Computed values

Compound & Symmetry & Method & Volume [Å³/atom] & experiment \\
\hline
B1 Mn1 O3 & C2/c & r2SCAN+U & 9.1 & - \\
Dy2SeSCl2 & Pmm2 & vdW-DF3-opt2 & 27.1 & - \\
ordered CuIn$_{0.5}$Ga$_{0.5}$Te$_{2}$ & I$\bar{4}$ & r2SCAN meta-GGA & 28.8 & - \\
B2 Cr1 Ga1 W4 & I4/mcm & r2SCAN meta-GGA & 12.3 & - \\
F3 Pd1 Tl1 & Pm$\bar{3}$m & r2SCAN meta-GGA & 15.9 & - \\
Al1 Cs2 F6 K1 & P$\bar{1}$ & r2SCAN meta-GGA & 18.2 & - \\
Eu1 Ge1 Li2 Se4 & I$\bar{4}$2m & r2SCAN meta-GGA & 23.7 & - \\
Cu3 O4 Rb1 & P4/mmm & r2SCAN meta-GGA & 16.1 & - \\
O12 Sr3 V4 & P4/mmm & r2SCAN meta-GGA & 11.6 & - \\
Be3Sc2O3(BO3)2 & P3 & r2SCAN meta-GGA & 9.2 & - \\
Al1 Lu1 & Cmcm & DFT (PBE) & 22.6 & - \\
Cu2 F7 Na2 & C2/c & r2SCAN meta-GGA & 12.1 & - \\
PbBeF4 & Cmcm & HSE06+D3 & 14.4 & PbBeF4 (Pnma): volume 12.91 Å³/atom (diffraction) \\
Pd3 Rb8 Sb8 & C2/m & DFT (PBEsol) & 35.6 & - \\
LaPd2Ga3 & P6/mmm & r2SCAN meta-GGA & 18.3 & volume 18.29 Å³/atom (diffraction) \\
ordered Cs$_{0.5}$Li$_{0.5}$Cl & P$\bar{4}$m2 & r2SCAN+rVV10 & 27.0 & - \\
Be1 Cl6 Cr1 Cs2 & P2$_{1}$/m & r2SCAN+rVV10 & 29.0 & - \\
CsCr3TeO8 & C2/m & r2SCAN+U & 17.3 & - \\
O6 Si1 Zr2 & C2/c & DFT (PBE) & 12.2 & - \\
Mn3 Zn2 & I4/mmm & r2SCAN meta-GGA & 14.3 & - \\
CsAgO & Cmcm & r2SCAN meta-GGA & 30.0 & CsAgO (I4/m): volume 27.01 Å³/atom (diffraction) \\
Au1 Cs1 Na2 S2 & Pnnm & HSE06 hybrid DFT & 29.3 & - \\
Cl4 Mn1 Na1 & P2$_{1}$/c & r2SCAN+U & 24.1 & - \\
pyrite-type CoSe$_{2}$ & - & DFT (PBE) & 16.7 & volume 16.76 Å³/atom (diffraction) \\